h-boron nitride, at a pressure of 2 GPa / rev-vdW-DF2 / lattice parameter along the a axis: 2.505 Å / lattice constant c: 6.268 Å / mass per unit volume: 2.419 g/cm3 / average distance from each atom to its closest neighbor: 1.446 Å / minimum first-shell coordination distance d_min of N: 1.446 Å / longest N bond length in the first coordination shell: 1.446 Å [lab value: BN (hexagonal (layered), P63/mmc) at ambient pressure: a = 2.504, c = 6.661 Å; BN (hexagonal, P63/mmc) at ambient pressure: density 2.27 g/cm³ (theoretical density)]
ruthenium iridium nickel silicide Ru₂IrNiSi₈ (space group R3m), at a pressure of 20 GPa / PBE / lattice parameter along the a axis: 3.710 Å / lattice constant c: 40.58 Å / mass per unit volume: 6.980 g/cm3 / average distance from each atom to its closest neighbor: 2.337 Å / minimum first-shell coordination distance d_min of Ir: 2.357 Å / longest Ir bond length in the first coordination shell: 2.471 Å
antimony tritelluride, atomically thin sheet / LDA / lattice parameter along the a axis: 4.194 Å / cell parameter along the b axis: 10.36 Å / average distance from each atom to its closest neighbor: 2.895 Å / distance between the outermost atomic planes: 6.440 Å / minimum first-shell coordination distance d_min of Sb: 2.832 Å / longest Sb bond length in the first coordination shell: 3.273 Å
Ni4GeSi3 (space group R3) / PBE / lattice parameter along the a axis: 6.439 Å / lattice constant c: 8.019 Å / mass per unit volume: 6.775 g/cm3 / average distance from each atom to its closest neighbor: 2.388 Å
P, sheet / LDA / lattice parameter along the a axis: 3.276 Å / cell parameter along the b axis: 4.365 Å / average distance from each atom to its closest neighbor: 2.206 Å / distance between the outermost atomic planes: 2.116 Å
Ag-Zn-Sn compound Ag₆ZnSn (space group Pmm2), at a pressure of 10 GPa / r²SCAN / lattice parameter along the a axis: 4.607 Å / cell parameter along the b axis: 5.733 Å / lattice constant c: 4.929 Å / mass per unit volume: 10.60 g/cm3 / average distance from each atom to its closest neighbor: 2.800 Å / minimum first-shell coordination distance d_min of Ag: 2.777 Å
magnesium cadmium zinc oxide MgCd₂ZnO₄ (space group Cm), uniaxial strain ε = -2.25% along [100] / PBEsol / lattice parameter along the a axis: 12.36 Å / cell parameter along the b axis: 3.418 Å / lattice constant c: 5.826 Å / mass per unit volume: 5.689 g/cm3 / average distance from each atom to its closest neighbor: 2.015 Å / minimum first-shell coordination distance d_min of Mg: 1.944 Å
ordered Mg₀.₅Zn₀.₅Te (space group P3m1), +1% isotropic strain within the (0001) plane / PBE / lattice parameter along the a axis: 4.518 Å / lattice constant c: 7.338 Å / mass per unit volume: 4.415 g/cm3 / average distance from each atom to its closest neighbor: 2.725 Å / minimum first-shell coordination distance d_min of Zn: 2.686 Å / longest Zn bond length in the first coordination shell: 2.740 Å
strontium niobium oxide SrNb₃O₆ (space group R3m) / PBE / lattice parameter along the a axis: 12.14 Å / lattice constant c: 2.867 Å / mass per unit volume: 6.289 g/cm3 / average distance from each atom to its closest neighbor: 2.127 Å
ordered Hf₀.₂₅Zr₀.₇₅O₂ (space group Pmm2), uniaxial strain ε = -1.6% along [010] / PBEsol / lattice parameter along the a axis: 3.613 Å / cell parameter along the b axis: 7.041 Å / lattice constant c: 5.173 Å / mass per unit volume: 7.321 g/cm3 / average distance from each atom to its closest neighbor: 2.064 Å / minimum first-shell coordination distance d_min of O: 2.049 Å
ordered In₁.₅Ga₀.₅O₃ (space group R3), -1% isotropic strain within the (0001) plane / PBEsol / lattice parameter along the a axis: 5.338 Å / lattice constant c: 14.37 Å / mass per unit volume: 7.164 g/cm3 / average distance from each atom to its closest neighbor: 2.041 Å / minimum first-shell coordination distance d_min of In: 2.102 Å / longest In bond length in the first coordination shell: 2.269 Å
loellingite iron diarsenide / PBE / lattice parameter along the a axis: 5.304 Å / cell parameter along the b axis: 5.989 Å / lattice constant c: 2.886 Å / mass per unit volume: 7.451 g/cm3 / average distance from each atom to its closest neighbor: 2.361 Å [lab value: a = 5.291, b = 5.987, c = 2.88 Å (powder XRD, on the paper's own axes), density 7.48 g/cm³ (loellingite, 298 K)]
CaCu5-type LaCo₅ (space group P6/mmm) / PBE / lattice parameter along the a axis: 5.036 Å / lattice constant c: 3.957 Å / mass per unit volume: 8.285 g/cm3 / average distance from each atom to its closest neighbor: 2.530 Å / minimum first-shell coordination distance d_min of Co: 2.455 Å / longest Co bond length in the first coordination shell: 2.518 Å [lab value: a = 5.12, c = 3.98 Å, density 8.05 g/cm³ (CaCu5 type)]
yttrium scandium indium nitride YSc₂In₂N₅ (space group R3m), -1.5% isotropic strain within the (0001) plane / PBE / lattice parameter along the a axis: 3.279 Å / lattice constant c: 40.21 Å / mass per unit volume: 6.367 g/cm3 / average distance from each atom to its closest neighbor: 2.297 Å / minimum first-shell coordination distance d_min of Sc: 2.255 Å / longest Sc bond length in the first coordination shell: 2.304 Å
cadmium diiodide, atomically thin sheet / PBEsol / lattice parameter along the a axis: 4.224 Å / average distance from each atom to its closest neighbor: 2.976 Å / distance between the outermost atomic planes: 3.411 Å / minimum first-shell coordination distance d_min of Cd: 2.976 Å / longest Cd bond length in the first coordination shell: 2.976 Å
ordered Hf₀.₅Ti₀.₅O₂ (space group I4̄m2), uniaxial strain ε = +1% along [001] / PBEsol / lattice parameter along the a axis: 3.866 Å / lattice constant c: 10.13 Å / mass per unit volume: 6.371 g/cm3 / average distance from each atom to its closest neighbor: 1.980 Å / minimum first-shell coordination distance d_min of Ti: 1.972 Å / longest Ti bond length in the first coordination shell: 1.977 Å [lab value: unstrained Hf0.5Ti0.5O2 (Pbcn): density 7.21 g/cm³]